Ta3N5 (Cmcm) was studied in DFT (PBEsol), where its heat of formation equals -1.15 eV atom⁻¹. Experiment gives it a formation enthalpy of -849.8 kJ/mol, or -1.101 eV/atom (powder, high-temperature oxide melt drop solution calorimetry).

Within rVV10, CsCl-type caesium iodide (#221) is found to have a heat of formation of -1.61 eV atom⁻¹. When it is measured, the formation enthalpy is -337 kJ/mol (298 K).